DFT results

At the HSE06@PBE level, In2Ga2SSe3 (space group P3m1) shows a computed band gap of 1.32 eV.

According to DFT-PBEsol, SnGe₅Se₆ (space group No. 6) (remark: doubtful: the gap is so narrow that the bands may be crossed or inverted) has a computed band gap of 0.08 eV.

According to PBEsol+D3, CdF₂ (cadmium(II) fluoride) (space group No. 180) has a computed band gap of 3.75 eV. Experimentally, CdF2 (Fm-3m) has a band gap of 7.8 eV (an indirect gap, at an unstated temperature).

According to HSE06@PBE, Si2GeN4 (space group P21/m) (-2.4% biaxial strain in the (100) plane) has a computed band gap of 5.41 eV.

According to r²SCAN+SOC, B2 AlRu (space group No. 221) has a computed band gap of 0.00 eV. Experimentally, it has a band gap of 0 eV (metallic, no gap).

According to DFT-PBEsol, Ag₃PTe₄ (space group No. 121) has a computed band gap of 0.00 eV.

At the DFT-PBE level, Ta₃W₂C₅ (space group No. 139) shows a computed band gap of 0.00 eV.

At the DFT-PBEsol level, Mn₂PtNi₅ (space group No. 123) shows a computed band gap of 0.00 eV.

According to DFT-PBE, Co2IrPd2Si5 (space group P4mm) (at 9 GPa) has a computed band gap of 0.00 eV.

According to GW (G0W0@PBE), zinc-blende CdS (space group F-43m) (+2% uniaxial strain along [001]) has a computed band gap of 1.89 eV. Measurements on unstrained CdS (sphalerite, F-43m) find a band gap of 2.42 eV (298 K).

At the r²SCAN+rVV10 level, HfSnSSe3 (space group P3m1) shows a computed band gap of 0.60 eV.

At the DFT-HSE06 level, SnO₂ (stannic oxide) (space group No. 154) shows a computed band gap of 3.43 eV. In the lab, SnO2 (phase not stated) shows a band gap of 3.6 eV (bulk, approximate).

At the DFT-PBEsol level, ScInN2 (space group R-3m) (-0.8% uniaxial strain along [0001]) shows a computed band gap of 1.87 eV.

At the DFT-r2SCAN level, cubic PTO (started as Pmmm) shows a computed band gap of 1.90 eV.

At the HSE06@PBE level, a 2D form of ZrSe₂ (zirconium diselenide) (+6% uniaxial strain in its plane, at right angles to a shortest lattice vector) shows a computed band gap of 1.28 eV.

According to HSE06@PBE, CaZnC₂O₆ (space group No. 148) has a computed band gap of 6.21 eV.

According to DFT-PBEsol, Nb₂TiWO₈ (space group No. 8) (+1.5% uniaxial strain along [001]) has a computed band gap of 0.00 eV.

According to DFT-PBEsol, GeZn₃O₄ (space group No. 123) has a computed band gap of 0.00 eV.

According to DFT-PBE, ordered TiW₀.₅Mo₀.₅Si₂ (space group No. 25) (-1.5% biaxial strain in the (001) plane) has a computed band gap of 0.00 eV.

At the DFT-HSE06 level, CsLiTaNbO6 (space group R3m) shows a computed band gap of 4.16 eV.

At the DFT (LDA) level, Ga₂BAs₃ (space group No. 156) (+3.6% biaxial strain in the (10-10) plane) shows a computed band gap of 0.00 eV.

According to HSE06@PBE, Cs₂RbYCl₆ (space group No. 225) has a computed band gap of 6.23 eV.

According to PW91, PbZrO₃ (PZO) (space group No. 99) (-1% biaxial strain in the (001) plane) has a computed band gap of 2.24 eV.

At the GW (G0W0@PBE) level, HfTi3O8 (space group P-42m) (on the lattice of HfZr3O8) shows a computed band gap of 3.25 eV.